First-principles data

[r2SCAN+U shifted to the HSE06 gap] CaV2(HPO4)(PO4)2 (space group P2_1/c): refractive index at 589 nm approximately along c* = 1.76, n (E ∥ b, λ = 589 nm) = 1.78, index of refraction at 4° to the a-axis for a wavelength of 589 nm = 1.84
[r2SCAN shifted to the HSE06 gap] TbTmCF2 (space group P3m1): n(E ⊥ c) at 589 nm = 3.39, real part of the refractive index for E ∥ c at 589 nm = 2.50
[r2SCAN shifted to the HSE06 gap] Hf2FeNiBi2 (space group I-42d): n(E ⊥ c) at 589 nm = 5.51, real part of the refractive index for E ∥ c at 589 nm = 5.15
[r2SCAN+rVV10 shifted to the HSE06 gap] RbPuSn2Br8 (space group P-1): refractive index at 589 nm approximately along c* = 1.92, n(589 nm) at 5° from the b axis = 1.96, index of refraction at 27° to the a-axis for a wavelength of 589 nm = 2.00
[r2SCAN+rVV10 shifted to the HSE06 gap] ordered Rb0.5Na0.5CaCl3 (space group R3): n(E ⊥ c) at 589 nm = 1.65, real part of the refractive index for E ∥ c at 589 nm = 1.64
[r2SCAN shifted to the HSE06 gap] MgZrN2 (space group R-3m): n(E ⊥ c) at 589 nm = 2.94, real part of the refractive index for E ∥ c at 589 nm = 2.69
[r2SCAN+rVV10 shifted to the HSE06 gap] Rb2CaBe2Se4 (space group C2/m): refractive index at 589 nm approximately along c* = 2.19, index of refraction at 6° to the a-axis for a wavelength of 589 nm = 2.23, n (E ∥ b, λ = 589 nm) = 2.23
[r2SCAN+rVV10 shifted to the HSE06 gap] Rb2GaBS4 (space group Fddd): refractive index na at 589 nm = 2.13, n (E ∥ b, λ = 589 nm) = 1.95, real part of the refractive index for E ∥ c at 589 nm = 1.96
[r2SCAN shifted to the HSE06 gap] Cs2InPu3O12 (space group R-3m): n(E ⊥ c) at 589 nm = 2.82, real part of the refractive index for E ∥ c at 589 nm = 2.24
[r2SCAN+U shifted to the HSE06 gap] Na4Ni5O10 (space group P-1): n(589 nm) at 28° from the b axis = 2.36, index of refraction at 50° to the a-axis for a wavelength of 589 nm = 3.09, index of refraction at 40° to the a-axis for a wavelength of 589 nm = 3.24
[r2SCAN+rVV10 shifted to the HSE06 gap] Tl3Sm2ErSe6 (space group C2/m): n (E ∥ b, λ = 589 nm) = 2.98, refractive index na at 589 nm = 2.98, index of refraction at 589 nm for light polarized perpendicular to the ab-plane = 3.07
[r2SCAN shifted to the HSE06 gap] Tl2BaZnF6 (space group R-3): n(E ⊥ c) at 589 nm = 1.75, real part of the refractive index for E ∥ c at 589 nm = 1.78
[r2SCAN shifted to the HSE06 gap] BP (boron phosphide) (space group R-3m): n(E ⊥ c) at 589 nm = 3.05, real part of the refractive index for E ∥ c at 589 nm = 3.18 [measured: BP (F-43m): refractive index = 3, refractive index = 2.98 (single crystal, Brewster angle at 778 nm)]
[r2SCAN shifted to the HSE06 gap] RhF3 (space group Cmc21): refractive index na at 589 nm = 2.27, n (E ∥ b, λ = 589 nm) = 2.28, real part of the refractive index for E ∥ c at 589 nm = 2.30
[r2SCAN shifted to the HSE06 gap with spin–orbit coupling] BiBr2Cl (space group C2/m): refractive index at 589 nm at 43° to the c axis = 2.38, n (E ∥ b, λ = 589 nm) = 2.45, index of refraction at 23° to the a-axis for a wavelength of 589 nm = 2.61
[r2SCAN shifted to the HSE06 gap] Lu(TeO3)F (space group P2_1/m): refractive index at 589 nm nearly normal to the bc plane = 1.73, n (E ∥ b, λ = 589 nm) = 1.85, refractive index at 589 nm at 4° to the c axis = 1.92